When the (001) Nb2VC2 surface (C2/m, No. 12) (slab thickness = 22.1 Å) is calculated with HISS, the D(E) averaged from about 0.2 eV below to about 0.2 eV above E_F is 0.291 states/eV per atom. When a neutral H vacancy in perovskite CsCaH3 (Pm-3m) (40-atom cell) is calculated with HSE06@PBE, the calculated width of the largest electronic gap close to E_F is 2.965 eV, the calculated gap between the highest occupied and lowest unoccupied levels is 1.183 eV, the net magnetic moment of the simulation cell (spin only) is 1 μB and the maximum atom-resolved spin moment is 0.029 μB. When the (0001) Ca2Pd6Si surface (R-3m, No. 166) (slab thickness = 15.1 Å) is calculated with mBEEF, the D(E) averaged from about 0.2 eV below to about 0.2 eV above E_F is 0.331 states/eV per atom. We ran LDA (VWN) on TiCu2Al (Fm-3m) and found that its D(E) averaged from about 0.4 eV below to about 0.4 eV above E_F is 0.458 states/eV per atom. We ran SG4 on Mg5S4Se (I4/mmm, No. 139) and found that its mean atomic volume is 17.8 Å^3/atom. We ran GAM on a neutral silver-on-indium antisite (AgIn) in Pd2Au3AgIn3 (P-62m, No. 189) (calculated in a cell of 27 atoms) and found that its D(E) averaged from about 0.4 eV below to about 0.4 eV above E_F is 0.334 states/eV per atom. When RhGaO4 (I41md, No. 109) is calculated with DFT-r2SCAN, the a-axis lattice constant is 6.340 Å, the cell length c is 6.074 Å, the density is 6.438 g/cm3, the mean nearest-neighbour distance is 1.924 Å and the minimum nearest-neighbour distance is 1.923 Å. When a neutral Mo vacancy in Ta2MoN3 (P-6m2) (24-atom cell, from the pure elements) is calculated with BEEF-vdW, the E_f is 0.50 eV. When a molybdenum substitutional on cadmium (MoCd) in Cd2GeAs4 (Pnma, No. 62) (1-in-8 replacement) is calculated with LAK, the calculated gap between the highest occupied and lowest unoccupied levels is 0.000 eV. We ran BEEF-vdW on tetragonal nickel(II) chromite and found that its D(E) averaged from about 0.4 eV below to about 0.4 eV above E_F is 1.006 states/eV per atom, its degree of spin polarisation around E_F is 2.51 % and its maximum atom-resolved spin moment is 2.688 μB. When NiCr2O4 (Fddd) is measured, the ordered moment is 1.83 μB (for Ni, 2 K, neutron powder diffraction). We ran DFT-r2SCAN on the (11-20) CdZn3S4 surface (R3m, No. 160) (slab thickness = 9.6 Å) and found that its IP is 6.31 eV. When a neutral selenium-on-sulfur antisite (SeS) in Pb2CdSSe2 (Imm2, No. 44) (30-atom cell, μ_i = μ_i(pure element)) is calculated with DFT (LDA) (remark: doubtful: it includes the strain energy of another functional's geometry), the E_f is 0.07 eV. When Cl substituting for F in TlMnAlF6 (P312) (1 in 18) is calculated with DFT-HSE06, the a-axis lattice constant is 5.424 Å, the cell length c is 6.151 Å, the avg. dopant–NN distance is 2.480 Å and the volumetric strain based on volume per atom is 3.253 %. We ran DFT (LDA) on SrCaSi4 (I-4m2, No. 119) (remark: doubtful: it includes the strain energy of another functional's geometry) and found that its formation enthalpy is -0.48 eV/atom. When Hf2IrAl8 (P4/mmm) is calculated with TM, the calculated band gap E_g is 0.00 eV. We ran DFT-PBEsol on the (110) surface of Mn2CoZn (F-43m) (8.0 Å film) (remark: doubtful) and found that its D(E) averaged from about 0.2 eV below to about 0.2 eV above E_F is 0.952 states/eV per atom, its degree of spin polarisation around E_F is -12.14 % and its maximum atom-resolved spin moment is 3.392 μB. We ran DFT-HSE06 on a neutral La vacancy (15-fold site) in Mg3La4Co2 (P2/m) (36-atom cell, from the pure elements) (remark: doubtful: it includes the strain energy of another functional's geometry) and found that its E_f is 2.41 eV. We ran r²SCAN+SOC on a neutral Mg vacancy in MgZr3Rh4 (R-3m) (32-atom cell) and found that its D(E) averaged from about 0.4 eV below to about 0.4 eV above E_F is 0.670 states/eV per atom. We ran DFT-PBEsol on Cd4ZnS4Te (Imm2, No. 44) and found that its formation enthalpy is -0.59 eV/atom. We ran r²SCAN+D3(BJ) on a germanium substitutional on tellurium (GeTe) in copper aluminium ditelluride (CuAlTe2) (I-42d, No. 122) (25% Ge-doped) and found that its calculated width of the largest electronic gap close to E_F is 0.838 eV and its calculated gap between the highest occupied and lowest unoccupied levels is 0.838 eV. Measurements on undoped CuAlTe2 (chalcopyrite, I-42d) find a band gap of 2.06 eV (300 K). We ran PET-OMat-S (machine-learned potential) on the (100) dittmarite-type KH2MnPO5 surface (slab thickness = 8.5 Å) (remark: not the ground state) and found that its surface energy γ is 0.47 J m⁻². When Cr2CuAgSbS6 (C2) is calculated with DFT-r2SCAN, the polycrystalline P-wave velocity is 4.400 km/s, the v_t (polycrystal) is 1.950 km/s and the Debye temperature from elastic wave velocities is 233.6 K. We ran DFT-PBEsol on the (001) BaTiS4 surface (C2/c, No. 15) (slab thickness = 5.6 Å) and found that its conduction band minimum below the vacuum level is 3.65 eV. We ran r²SCAN+D3(BJ)-ATM on Ga substituting for In (site 1 of 2) in Pd12In3Sn (P4/mmm) (1 in 6) and found that its substitution energy is 0.20 eV. When a neutral tin monovacancy (VSn) (site 2 of 6) in Sn3Ge2 (Cm, No. 8) (calculated in a cell of 30 atoms) is calculated with vdW-DF-cx, the D(E) averaged from about 0.4 eV below to about 0.4 eV above E_F is 0.292 states/eV per atom. When a neutral strontium monovacancy (VSr) (site 1 of 3) in Sr3CaAg4 (P4/mmm, No. 123) (32-atom cell, μ_i = μ_i(pure element)) is calculated with PET-OMat-S (machine-learned potential), the E_f is 1.18 eV. We ran PBEsol+D3(BJ) on Ag2TeCl6 (R-3, No. 148) (remark: doubtful) and found that its harmonic mean of the directional hole effective masses is 2.508 m_0. When a nitrogen substitutional on oxygen (NO) (site 3 of 3) in gadolinium digermanate (Gd2Ge2O7) (C2/m, No. 12) (1-in-21 replacement) is calculated with SevenNet-l3i5 (machine-learned potential), the substitution energy is 5.06 eV. We ran r²SCAN-L on a chlorine substitutional on selenium (ClSe) (site 3 of 4) in TaMo3Se8 (Pmm2, No. 25) (1-in-16 replacement) and found that its D(E) averaged from about 0.4 eV below to about 0.4 eV above E_F is 0.408 states/eV per atom. When a (10-11)-oriented surface of sodium manganese trichloride (NaMnCl3) (R-3, No. 148) (slab thickness = 16.2 Å) is calculated with DFT-HSE06, the calculated band gap E_g is 4.88 eV. We ran r²SCAN+SOC on MgLaPd2Zn (I-4m2, No. 119) and found that its D(E) averaged from about 0.4 eV below to about 0.4 eV above E_F is 0.473 states/eV per atom. When diindium selenide (In2Se) (Cmcm, No. 63) is calculated with DFT-PBEsol, the formation enthalpy is -0.29 eV/atom.